First-principles data

DFT (PBEsol) predicts that hexagonal cadmium sulphide (P = 1 GPa) has a cell volume per atom of 24 Å^3/atom. When CdS (P63mc) at ambient pressure is measured, the volume is 25.12 Å³/atom (diffraction).

DFT (PBEsol) gives 3C-silicon carbide (F-43m) (-0.8% uniaxial deformation along [110]) a theoretical density of 3.240 g cm⁻³, a mean nearest-neighbour distance of 1.880 Å, a shortest C–neighbor distance in the first coordination shell of 1.880 Å, a longest C bond length in the first coordination shell of 1.885 Å and an average lateral strain of 0.124 %. In experiments on unstrained SiC (3C, F-43m), the density is 3.2 g/cm³ (300 K).

DFT (PBEsol) gives W2TaMo (P4mm) a (ρλ)_avg over directions of 8.564 10⁻¹⁶ Ω m², a ρ0λ within the basal plane of 8.633 10⁻¹⁶ Ω m², a ρ × λ parallel to the c axis of 8.428 10⁻¹⁶ Ω m², a Poisson's ratio νH in the Hill approximation of 0.303, a longitudinal sound velocity vl (polycrystalline) of 5.213 km s⁻¹ and a polycrystalline transverse sound velocity of 2.769 km s⁻¹.

GW (G₀W₀@PBE) predicts that CdMg2N2 (P-3m1) has a calculated lowest direct band-gap energy E_dir of 1.341 eV.